C14H20MnN2O10 (P-1): theory against experiment

Volume: calculated: HSE06+D3(BJ) 9.082 Å³/atom; vdW-DF2 9.434 Å³/atom; rVV10 8.982 Å³/atom; optB88-vdW 8.654 Å³/atom; r2SCAN+rVV10 8.7 Å³/atom; r2SCAN+D3(BJ) 8.807 Å³/atom | measured: 9.37 Å³/atom (295 K, diffraction)